formula; space group; case; method; result; experiment
U2ON; Fm-3m; no spin; r2SCAN meta-GGA; volume 13 Å³ per atom; -
NaNi2TeO6; R3, No. 146; -; r²SCAN+rVV10; "largest atomic moment 1.62 μB; magnetisation 0.00 T"; -
Ac2CoMnO6; C2/m, No. 12; transition: Curie; r²SCAN+U fit to orders, Monte Carlo; Curie temperature by the fit to orders 361 K; -
Li6NH3; C2/c, No. 15; -; GGA-PBE; volume 11 Å³ per atom; -
Na2PtBe; P63/mmc, No. 194; -; r²SCAN+rVV10; formation energy -0.2 eV per atom; -
Tm3AuN; Pm-3m, No. 221; -; r2SCAN meta-GGA; formation energy -1.2 eV per atom; -
layered LiVO2; R-3m; -; r²SCAN+U; "largest atomic moment 1.48 μB; magnetisation 0.00 T; lead of parallel spins over the best other order -57 meV per magnetic atom"; -
CaMoSiN4; I-4; -; GGA-PBE; "density 3.38 g/cm³; energy above competing phases 84 meV/atom; cohesive energy 5.62 eV/atom"; -
HgZn2Cl6; C222, No. 21; -; r²SCAN+rVV10; volume 25 Å³ per atom; -
ThFe2Si2; Fmmm, No. 69; -; r2SCAN meta-GGA; formation energy -0.4 eV per atom; -
Ac2ZrSeS4; Pmc21, No. 26; -; r²SCAN+rVV10; magnetic moment 0.0 μB per atom; -
TiFeCo2Al2; P3m1, No. 156; -; r2SCAN meta-GGA; calculated band gap 0.2 eV; -
NaDyTi2O6; Imm2, No. 44; -; r2SCAN meta-GGA; "density 5.69 g/cm³; energy above competing phases 26 meV/atom"; -
SbBr4Cl; P-1; -; HSE06 hybrid DFT; calculated band gap 1.8 eV; -
Co2O(SO4); I41/amd; -; r²SCAN+U+rVV10; "density 4.25 g/cm³; energy above competing phases 54 meV/atom"; -
Na2PdH4; I4/mmm, No. 139; -; GGA-PBE; formation energy -0.3 eV per atom; -
LaN; Fm-3m; -; r²SCAN+rVV10; formation energy -1.6 eV per atom; LaN (NaCl type, Fm-3m): formation enthalpy -72 kcal/mol
CeCo2Si2; I4/mmm, No. 139; spin-paired calculation; r2SCAN meta-GGA; "density 6.98 g/cm³; cohesive energy 5.23 eV/atom; states at Fermi level 0.96 per eV per atom"; -
MnFe2CoB4; Imm2, No. 44; -; r2SCAN meta-GGA; "density 6.94 g/cm³; cohesive energy 5.57 eV/atom; states at Fermi level 0.321 per eV per atom"; -
MgV2O6; I4/mmm, No. 139; temperature: 800; PET-OMAD corrected by PBEsol, by classical dynamics; mean linear thermal expansion from 300 K to 800 K in dynamics under a potential corrected by DFT -16.6 10⁻⁶/K; -
PdF3; R-3; -; GGA-PBE; volume 14 Å³ per atom; PdF3 (R-3c): volume 12.78 Å³/atom (diffraction)
Ca2FeO3; P-3m1, No. 164; -; r²SCAN+U; "density 4.11 g/cm³; energy above competing phases 39 meV/atom"; -
tetragonal spinel FeCr2O4; -; -; r²SCAN+U; formation energy -2.2 eV per atom; FeCr2O4 (Fd-3m): formation enthalpy -1450 kJ/mol (298 K, thermochemical tables)
MnPtCl6; Fm-3m, No. 225; -; r2SCAN meta-GGA; "largest atomic moment 4.21 μB; magnetisation 0.00 T; lead of parallel spins over the best other order -49 meV per magnetic atom"; -
GeAs2Te4; R3m; -; vdW-DF3-opt2; "density 6.41 g/cm³; energy above competing phases 67 meV/atom; states at Fermi level 0.09 per eV per atom"; GeAs2Te4 (trigonal, R-3m): density 6.26 g/cm³ (X-ray density)
ordered PdSe0.5S1.5; P21, No. 4; -; HSE06 hybrid DFT; calculated band gap 0.8 eV; -
Ta3V2B2; Cmmm, No. 65; -; r2SCAN meta-GGA; formation energy -0.5 eV per atom; -
V6GaSn; Pmna, No. 53; -; GGA-PBE; formation energy -0.1 eV per atom; -
PbLuO2F; Pnma, No. 62; -; r²SCAN+rVV10; "density 9.06 g/cm³; energy above competing phases 40 meV/atom; cohesive energy 5.84 eV/atom"; -
Mn5Cu8Sb; Cmmm, No. 65; -; r²SCAN+rVV10; magnetic moment 0.9 μB per atom; -
Ti2Ga2Al3Ge; P4mm, No. 99; -; r2SCAN meta-GGA; calculated band gap 0.0 eV; -
BePO2F3; Ima2, No. 46; -; an optimally tuned hybrid; calculated band gap 11.6 eV; -